Computed values

According to PET-OMat-S (machine-learned potential), GaB<sub>2</sub>AsSb<sub>2</sub> in P3m1 has a volume of 20.0 Å³/atom.
According to MACE-MPA-0 (machine-learned potential), LaLuTaNbO<sub>8</sub> in P2 ((010)-plane biaxial strain: -2%) has a volume of 13.0 Å³/atom.
At the GGA-PBE level, HfZrTi2S8 in Cmm2 shows a volume of 21.5 Å³/atom.
According to PET-OMat-S (machine-learned potential), HfTiV<sub>2</sub>O<sub>8</sub> in Cm ((010)-plane biaxial strain: +1.2%) has a volume of 12.5 Å³/atom.
At the r²SCAN level, pyrite PtP<sub>2</sub> ((001)-plane biaxial strain: +3%) shows a volume of 16.4 Å³/atom. Measurements on unstrained PtP2 (Pa-3) find a volume of 15.40 Å³/atom (diffraction).
At the GGA-PBEsol level, HgCdSTe in R3m (under 0.5 GPa pressure) shows a volume of 29.1 Å³/atom.
According to PET-OMAD-S (machine-learned potential), TiGeSi in Fdd2 (under 1.5 GPa pressure) has a volume of 14.5 Å³/atom.
At the MACE-MPA-0 (machine-learned potential) level, TiGeSiO<sub>6</sub> in P2 ((001)-plane biaxial strain: -2%) shows a volume of 16.7 Å³/atom.
According to GGA-PBEsol, HgZnSSe in R3m (-1.2% strain applied along the [0001] axis) has a volume of 23.7 Å³/atom.
At the GGA-PBEsol level, TaNbC2 in P-6m2 (+0.75% biaxial strain in the (10-10) plane) shows a volume of 11.4 Å³/atom.
According to SevenNet-0 (machine-learned potential), ScRe<sub>6</sub>Sn<sub>6</sub> in P6/mmm has a volume of 19.2 Å³/atom.
At the r²SCAN level, HfZr<sub>2</sub>TiN<sub>4</sub> in P2/m shows a volume of 11.3 Å³/atom.
According to PBE+U, triclinic Zr<sub>2</sub>CoAgF<sub>11</sub> in P-1, triclinic has a volume of 15.3 Å³/atom.
At the GGA-PBE level, TaSbO5 in C2/m shows a volume of 14.1 Å³/atom.
According to GGA-PBEsol, TiRuNi<sub>2</sub>Si<sub>8</sub> in P2/m (under 6 GPa pressure) has a volume of 13.6 Å³/atom.
According to SevenNet-0 (machine-learned potential), HfZr<sub>3</sub>S<sub>8</sub> in Amm2 has a volume of 20.7 Å³/atom.
According to rigid-ion Morse (force field), MgZn2O3 in P3m1 (+1.2% biaxial strain in the (0001) plane) has a volume of 11.8 Å³/atom.
According to GGA-PBE, GeSi<sub>2</sub>N<sub>4</sub> in Cc has a volume of 10.4 Å³/atom.
At the MACE-MPA-0 (machine-learned potential) level, TaMnB4 in R3m (+2% biaxial strain in the (0001) plane) shows a volume of 9.1 Å³/atom.
According to GGA-PBEsol, rhombohedral AlTiBi<sub>2</sub>O<sub>6</sub> in R3, rhombohedral has a volume of 11.6 Å³/atom.
At the MACE-MPA-0 (machine-learned potential) level, Ta<sub>3</sub>W<sub>2</sub>C<sub>5</sub> in Immm ((001)-plane biaxial strain: -0.5%) shows a volume of 10.8 Å³/atom.
According to MACE-MPA-0 (machine-learned potential), hcp Sc in P6<sub>3</sub>/mmc has a volume of 24.3 Å³/atom. In the lab, Sc (P63/mmc) shows a volume of 25.00 Å³/atom (diffraction).
According to PET-OMAD-S (machine-learned potential), CSi3 in P3m1 (+2.4% uniaxial strain along [0001]) has a volume of 14.6 Å³/atom.
At the GGA-PBEsol level, SrRu<sub>2</sub>TiO<sub>6</sub> in P4/mmm (remark: doubtful) shows a volume of 11.3 Å³/atom.